compound & symmetry & system & method & remark & result & lab value \\
\hline
CoBi2O6 & P-31m & - & SevenNet-l3i5 (machine-learned potential) & without LO-TO splitting & top optical phonon 490 cm-1 & - \\
Cd2 Hg1 Te4 Zn1 & Pm, #6 & - & r2SCAN meta-GGA & - & hole mass (harmonic mean over directions) 0.183 m_e; highest zone-centre vibration of the computed cell 168.1 cm⁻¹; energy of mixing from CdHgTe2 and CdZnTe2 in the Pmc21 structure 5.956 meV/atom & - \\
Al1 Li1 O4 Zn2 & I-42m, #121 & - & EV93 & - & hole mass (harmonic mean over directions) 1.123 m_e & - \\
Mg1 Se2 & I4/mcm, #140 & - & PET-OMat-S (machine-learned potential) & - & volume 21 Å³/atom & - \\
Al3GaPAs3 & R3m & - & DFT (PBEsol) & without LO-TO splitting & top optical phonon 432 cm-1 & - \\
Ca3 S4 Sr1 & P4/mmm, #123 & - & DFT (PBEsol) & - & elastic constant C13 21.67 GPa; elastic constant C33 134.6 GPa; elastic constant C44 31.22 GPa; Poisson's ratio (Hill average) 0.227; longitudinal speed of sound in a polycrystal 6.132 km/s; transverse speed of sound in a polycrystal 3.646 km/s & - \\
Ba2Lu2Ag2SeS5 & Cm & - & DFT (PBEsol) & doubtful & mean electronic relative permittivity 7.377; long-wavelength refractive index (mean over directions) 2.716 & - \\
Ru1 Ta3 & Pm-3n, #223 & - & WC & - & density of states within about 0.2 eV of the Fermi level 0.643 states/eV per atom & - \\
N2 Os1 & Pnnm, #58 & - & r2SCAN meta-GGA & - & density of states within about 0.2 eV of the Fermi level 0.259 states/eV per atom & - \\
Cu1 Ru1 Zr4 & Cmmm, #65 & (100) biaxial strain, ε = +0.5% & r2SCAN meta-GGA & without LO-TO splitting & top optical phonon 227 cm-1 & - \\
Cd2 Mg1 S5 Zn2 & R3m, #160 & - & DFT (PBEsol) & - & bulk modulus 65 GPa & - \\
Al1 As1 B2 P2 & I-4m2, #119 & (100) biaxial strain, ε = +1.5% & DFT (PBEsol) & - & lowest optical phonon at the zone centre (negative if imaginary) 146.0 cm⁻¹; mean lattice thermal conductivity at 300 K 103.3 W/(m K); lattice thermal conductivity across the c axis at 300 K 122.7 W/(m K); mean lattice thermal conductivity at 300 K with a single isotope of each element 105.4 W/(m K) & - \\
GaAl2N3 & Imm2 & at 3 GPa & PBEsol+D3(BJ) & - & calculated smallest direct gap 3.300 eV & GaAl2N3 (alloy, P63mc): band gap = 4.87 eV (film, optical transmittance and reflectance) \\
dhcp Au & - & P63/mmc starting geometry & r2SCAN meta-GGA & - & phonon-limited resistivity at 300 K 3 μΩ cm & Au (fcc, Fm-3m): resistivity = 2.4 μΩ cm (293 K) \\
Ca1 Cu2 S4 Si1 & I-42m, #121 & uniaxially strained by +1.6% along [100] & optPBE-vdW & - & lowest optical phonon at the zone centre (negative if imaginary) 56.62 cm⁻¹ & - \\
Ga1 Ni1 Ta1 & P-62m, #189 & - & DFT (PBEsol) & - & volume 14 Å³/atom & - \\
Ba1 Ca1 S2 & P63/mmc, #194 & - & DFT (PBEsol) & - & energy of formation -2.1 eV/atom & - \\
In1 S2 Y1 & R-3m, #166 & - & r2SCAN meta-GGA & - & mean electron mass 1.09 m_e & - \\
Au1 Pt2 & P-3m1, #164 & - & r2SCAN-L & - & density of states within about 0.2 eV of the Fermi level 1.221 states/eV per atom; mean Fermi velocity 3.956 10⁵ m/s & - \\
Al2 B1 N2 P1 & Imm2, #44 & - & r2SCAN meta-GGA & without LO-TO splitting & top optical phonon 793 cm-1 & - \\
Ca3SiO5 & P-43m & - & MACE-MPA-0+D3(BJ) (machine-learned potential) & - & lowest optical phonon at the zone centre (negative if imaginary) 143.1 cm⁻¹ & - \\
Ca3 N6 Ti1 Zr2 & C2/m, #12 & - & DFT (PBEsol) & - & bulk modulus 179 GPa & - \\
Ge1 O4 Zr1 & I41/a, #88 & (001) biaxial strain, ε = -1.5% & r2SCAN meta-GGA & - & volume 10 Å³/atom & unstrained Ge1 O4 Zr1 (I41/a): volume = 10.41 Å³/atom (diffraction) \\
Mg3 Nb2 O8 & R-3m, #166 & - & BLYP & doubtful & mean electron mass 2.49 m_e & - \\